Simulation summary

formula & space group & system & method & remark & result & lab value \\
\hline
Ag3Sc3TiS8 & R-3m, rhombohedral & p-type carriers & r2SCAN + spin-orbit coupling & The undoped crystal's own electrons and holes change the coefficient by 10 μV/K or more up to 10¹⁹ per cm³ at 900 K, and the second set's often at heavier doping and lower temperature too. Those values hang on the gap, and on giving electrons and holes the same relaxation time. r2SCAN usually makes a gap too narrow. HSE06 gives these bands a gap of 1.61 eV & maximum PF/τ at room temperature 30 ×10¹⁰ W/(m K² s); maximum PF/τ at 600 K 56 ×10¹⁰ W/(m K² s); maximum PF/τ at 900 K 75 ×10¹⁰ W/(m K² s) & - \\
Mg2TeS & R3m & - & r2SCAN+rVV10 and r2SCAN & - & mean LO phonon frequency ωLO 43 meV & - \\
Ca2GaVO6 & P21/c, monoclinic & - & HSE06 & - & optical dielectric constant 5.15; n 2.27; optical anisotropy Δn 0.019; sub-bandgap reflectance 0.151; electronic contribution to the polarizability 14.8 Å³ per formula unit & - \\
Cs2AgBiCl6 double perovskite & Fm-3m, cubic & conduction electrons & r2SCAN + spin-orbit coupling & - & Seebeck coefficient (1e+18 cm⁻³ doping, 300 K) -544 uV/K; Seebeck coefficient (1e+19 cm⁻³ doping, 300 K) -351 uV/K; Seebeck coefficient (1e+20 cm⁻³ doping, 300 K) -182 uV/K; Seebeck coefficient (1e+21 cm⁻³ doping, 300 K) -51 uV/K & - \\
RbBiTe2 & R-3m, rhombohedral & - & r2SCAN+rVV10 & - & mean Rb on-site force constant 29 N/m; mean Bi on-site force constant 68 N/m; mean Te on-site force constant 62 N/m & - \\
Sr3CoRuO6 & C2/c, monoclinic & at 600 K & r2SCAN+U & - & phononic part of the thermal conductivity 1.8 W m⁻¹ K⁻¹; lattice thermal conductivity without isotope scattering 1.8 W m⁻¹ K⁻¹; lattice thermal conductivity at a grain size of 100 nm 1.6 W m⁻¹ K⁻¹; thermal diffusivity α (lattice only) 0.61 mm²/s; CV 2.91 MJ/(m³ K); anharmonic linewidth/frequency (heat-capacity-weighted, %) 6.8 & - \\
MgNi2IrO6 & R3, rhombohedral & - & r2SCAN+U & - & mean Mg on-site force constant 154 N/m; mean Ni on-site force constant 217 N/m; mean Ir on-site force constant 708 N/m; mean O on-site force constant 220 N/m & - \\
cubic NdAlO3 & - & conduction electrons & HSE06 & - & Seebeck coefficient (1e+18 cm⁻³ doping, 300 K) -437 uV/K; Seebeck coefficient (1e+19 cm⁻³ doping, 300 K) -244 uV/K; Seebeck coefficient (1e+20 cm⁻³ doping, 300 K) -86 uV/K & - \\
CaCuScTe2Se & Cmcm & - & r2SCAN & - & Fröhlich coupling constant α for electrons 0.994; binding energy of the electron polaron 27 meV; polaronic electron mass 0.73 m₀; Fröhlich coupling constant α for holes 0.827; hole-polaron binding energy Eb 22 meV; h⁺ polaron eff. mass 0.45 m₀ & - \\
LiRhO2 & Fd-3m & holes & HSE06 + spin-orbit coupling & - & maximum PF/τ at room temperature 21 ×10¹⁰ W/(m K² s); maximum PF/τ at 600 K 27 ×10¹⁰ W/(m K² s); maximum PF/τ at 900 K 27 ×10¹⁰ W/(m K² s) & - \\
ZnFeTi(PO4)3 & R3c & at 300 K & r2SCAN+U & - & cubic anharmonic force as a percentage of the harmonic force at classical thermal displacements 13; percentage contribution of four-phonon processes to the scattering of heat-carrying phonons 20; percentage contribution of tunneling to thermal conductivity 37 & - \\
YRh4Si2 & Pnma, orthorhombic & - & PBEsol & - & superconducting Tc for a Coulomb pseudopotential of 0.10 0.00 K; superconducting Tc for a Coulomb pseudopotential of 0.16 0.00 K & - \\
Zn2GaO2N & Cmc21, orthorhombic & - & r2SCAN & - & highest phonon frequency ω_max 739 1/cm; frequency of the highest longitudinal optical (LO) mode at the Γ point 739 1/cm; mean phonon frequency 350 1/cm; Debye temperature from the mean phonon frequency 672 K; width of the largest phonon bandgap 61 1/cm; ZPE 65.2 meV per atom & - \\
ZnNiPtO4 & Imma, orthorhombic & at 300 K & r2SCAN+U & - & phononic part of the thermal conductivity 36 W m⁻¹ K⁻¹; lattice thermal conductivity without isotope scattering 37 W m⁻¹ K⁻¹; lattice thermal conductivity at a grain size of 100 nm 13 W m⁻¹ K⁻¹; thermal diffusivity α (lattice only) 13 mm²/s; CV 2.85 MJ/(m³ K); anharmonic linewidth/frequency (heat-capacity-weighted, %) 0.78 & - \\
TeS2 & C2, monoclinic & - & r2SCAN+rVV10 and r2SCAN & signs depend on the cell's orientation & piezoelectric charge coefficient d34 -19.9 pC/N; piezoelectric charge coefficient d36 -15.1 pC/N & - \\
AgAu2O4 & I41/a, tetragonal & - & r2SCAN & - & average phonon frequency of the Ag atoms 128 1/cm; average phonon frequency of the Au atoms 160 1/cm; average phonon frequency of the O atoms 457 1/cm & - \\
Sb3AsS6 & Pmc21, orthorhombic & - & r2SCAN+rVV10 and r2SCAN & - & Fröhlich coupling constant α for electrons 1.29; binding energy of the electron polaron 31 meV; polaronic electron mass 0.57 m₀; mean LO phonon frequency ωLO 24 meV & - \\
CdZnTe2 & I-42d, tetragonal & - & r2SCAN+rVV10 & - & per-axis rms displacement of Cd atoms from equilibrium at 0 K 0.047 Å; per-axis rms displacement of Zn atoms from equilibrium at 0 K 0.051 Å; per-axis rms displacement of Te atoms from equilibrium at 0 K 0.041 Å & - \\
Sr2GeSe4 & Ama2 & at 300 K & r2SCAN+rVV10 & - & 50% quantile of the κL-weighted phonon frequency distribution for a 100 nm grain size 43 1/cm; 90% quantile of the κL-weighted phonon frequency distribution for a 100 nm grain size 144 1/cm & - \\
Al3AsTe3 & Cm, monoclinic & - & r2SCAN+rVV10 and r2SCAN & - & maximum e33 over all directions 0.22 C m⁻²; largest longitudinal piezoelectric charge coefficient 2.7 pC/N; maximum shear piezoelectric charge constant 4.7 pC/N; magnitude of the hydrostatic piezoelectric coefficient dh 2.5 pC/N; piezoelectric voltage constant g33 maximized over crystal orientation 31.3 mV m/N; max. coupling kt² 0.6 % & - \\
Mn3SnC & Pm-3m & - & r2SCAN & - & dν/dP of the highest-wavenumber mode 8.8 cm-1/GPa; −∂ln ν/∂ln V for the topmost phonon mode 1.50; min. Grüneisen γ (modes ≥ 50 cm-1) 1.09; K 94 GPa & - \\
LaOBr & P4/nmm, tetragonal & conduction electrons & r2SCAN + spin-orbit coupling & - & maximum PF/τ at room temperature 4.0 ×10¹⁰ W/(m K² s); maximum PF/τ at 600 K 10 ×10¹⁰ W/(m K² s); maximum PF/τ at 900 K 15 ×10¹⁰ W/(m K² s) & - \\
Ca2LuNbO6 & P21/c, monoclinic & at 600 K & r2SCAN & - & cutoff frequency for 50% of the phonon heat transport 60 1/cm; cutoff frequency for 90% of the phonon heat transport 258 1/cm & - \\
mozartite CaMnSiO4(OH) & - & - & r2SCAN+U and HSE06 & - & maximum thickness-shear-mode (TSM) coupling coefficient k² 0.1 %; highest transverse thin-film piezoelectric coefficient e31,f 0.09 C m⁻²; maximum harvesting FOM (e31,f)²/(ε_0ε_r) 0.1 GPa & - \\
MoOCl3 & P21/c, monoclinic & - & r2SCAN+U+rVV10 and HSE06 & - & optical dielectric constant 3.39; vibrational part of the static dielectric constant 1.50; n 1.84; optical anisotropy Δn 0.172; sub-bandgap reflectance 0.088; electronic contribution to the polarizability 12.1 Å³ per formula unit & - \\
CsCuO2 & Cmcm, orthorhombic & - & r2SCAN & without LO-TO splitting & highest phonon wavenumber at q = 0 (without LO–TO splitting) 680 1/cm & - \\
TaIrSi & Pnma, orthorhombic & - & r2SCAN + spin-orbit coupling & The undoped crystal's own electrons and holes change the coefficient by 10 μV/K or more up to 10²¹ per cm³ at 300 K, up to 10²¹ at 600 K and up to 10²¹ at 900 K, and the second set's often at heavier doping and lower temperature too. Those values, of which some even have their sign reversed, hang on the overlap, and on giving electrons and holes the same relaxation time. HSE06 gives these bands no gap & intrinsic c-axis conductivity normalised by the relaxation time τ at room temperature 39 ×10¹⁸ per Ω m s; intrinsic c-axis conductivity normalised by the relaxation time τ at 600 K 39 ×10¹⁸ per Ω m s; intrinsic c-axis conductivity normalised by the relaxation time τ at 900 K 40 ×10¹⁸ per Ω m s & - \\
Sr(OH)Cl·4H2O & P-1, triclinic & conduction electrons & HSE06 + spin-orbit coupling & - & Seebeck coefficient (1e+18 cm⁻³ doping, 300 K) -407 uV/K; Seebeck coefficient (1e+19 cm⁻³ doping, 300 K) -216 uV/K; Seebeck coefficient (1e+20 cm⁻³ doping, 300 K) -70 uV/K & - \\
K2In2B2P4O16(OH)2 & P-1, triclinic & - & r2SCAN & - & Fröhlich coupling constant α for electrons 2.87; binding energy of the electron polaron 188 meV; polaronic electron mass 1.1 m₀; Fröhlich coupling constant α for holes 10.4; mean LO phonon frequency ωLO 63 meV & - \\
Na2SO4 & Cmcm, orthorhombic & - & r2SCAN & without LO-TO splitting & highest phonon wavenumber at q = 0 (without LO–TO splitting) 1202 1/cm & Na2SO4 (thenardite, Fddd): highest zone-centre phonon 1154 cm⁻¹ (Raman spectroscopy) \\
AgMg2GaTe4 & I-42m, tetragonal & inner-shell 2p electrons of Mg atoms, reference: magnesium, in space group 194 & r2SCAN & - & binding energy relative to the valence band maximum 49.88 eV; XPS binding energy shift 0.38 eV; initial-state CLS -0.53 eV; final-state relaxation component of ΔBE 0.91 eV & - \\
Ti11Se4 & C2/m & - & r2SCAN & without LO-TO splitting & highest phonon wavenumber at q = 0 (without LO–TO splitting) 318 1/cm & - \\